Simulation summary

PdIrRe<sub>6</sub> [P-6m2], cell parameters taken from Mn<sub>6</sub>IrPd by PBE -> density of states within about 0.2 eV of the Fermi energy 0.404 states/eV per atom
ruthenium [Fm-3m] by PBEsol -> density of states within about 0.2 eV of the Fermi energy 1.050 states/eV per atom, modulus of rigidity (Hill average) 200.0 GPa, aggregate Young's modulus Y (VRH) 502.2 GPa, E − E<sub>hcp</sub> 129.2 meV atom⁻¹, Hill-averaged Poisson ratio 0.255, polycrystalline longitudinal elastic wave velocity v<sub>l</sub> 6.963 km s⁻¹; vs experimental value: Ru (P63/mmc): shear modulus 172.6 GPa, Young's modulus 413.7 GPa (annealed), longitudinal speed of sound 6.78 km/s (single crystal, 295 K); Ru (hcp, P63/mmc): Poisson's ratio 0.25
GeIn<sub>2</sub>STe<sub>3</sub>, atomically thin sheet, cell parameters taken from GeAs<sub>2</sub>STe<sub>3</sub> by LDA -> density of states within about 0.2 eV of the Fermi energy 0.292 states/eV per atom
CuTiSb [P6<sub>3</sub>/mmc] by vdW-DF -> density of states within about 0.2 eV of the Fermi energy 1.194 states/eV per atom
Mo<sub>4</sub>Ru<sub>2</sub>NbHf [P4/mmm] by AM05 -> density of states within about 0.2 eV of the Fermi energy 1.100 states/eV per atom
BiVP2Br2 [P-6m2] by PBE+D3(BJ) -> density of states within about 0.2 eV of the Fermi energy 0.550 states/eV per atom
AlBiN<sub>2</sub> [P4/mmm] by PBEsol -> density of states within about 0.2 eV of the Fermi energy 0.191 states/eV per atom
NbTiZrN<sub>3</sub> [Imm2], uniaxial strain ε = -2.25% along [100] by LDA -> density of states within about 0.2 eV of the Fermi energy 0.409 states/eV per atom
RhCo [P-6m2], -1.2% biaxial strain in the (10-10) plane by PBE -> density of states within about 0.2 eV of the Fermi energy 1.103 states/eV per atom, average v<sub>F</sub> 3.584 10⁵ m/s, spin polarisation in the vicinity of the Fermi level -9.87 %, maximum atom-resolved spin moment 1.935 μB
infinite-layer CuCaO<sub>2</sub> by PBEsol -> density of states within about 0.2 eV of the Fermi energy 0.176 states/eV per atom, average v<sub>F</sub> 6.684 10⁵ m/s, modulus of rigidity (Hill average) 71.76 GPa, aggregate Young's modulus Y (VRH) 183.1 GPa, elastic constant C<sub>11</sub> 334.3 GPa, elastic constant C<sub>12</sub> 162.7 GPa
NbZrSr<sub>2</sub>O<sub>6</sub> [P4/mmm] by PBE -> density of states within about 0.2 eV of the Fermi energy 0.203 states/eV per atom
MnCo [Pmmn] by optB88-vdW -> density of states within about 0.2 eV of the Fermi energy 1.567 states/eV per atom
Sn<sub>2</sub>Cu<sub>3</sub>Pd<sub>3</sub> [R-3m] by PW91 -> density of states within about 0.2 eV of the Fermi energy 0.337 states/eV per atom
BaSb<sub>2</sub> [P2<sub>1</sub>/m], -1.5% (001) biaxial strain by SCAN -> density of states within about 0.2 eV of the Fermi energy 0.099 states/eV per atom
FeLaGe<sub>3</sub> [I4mm] by rSCAN -> density of states within about 0.2 eV of the Fermi energy 0.478 states/eV per atom
A15 V3Ge [Pm-3n], -4.5% biaxial strain in the (001) plane, other dimensions held by LDA -> density of states within about 0.2 eV of the Fermi energy 1.072 states/eV per atom, E<sub>strain</sub> 79.54 meV atom⁻¹, mean in-plane normal stress in the tension-positive convention -25.94 GPa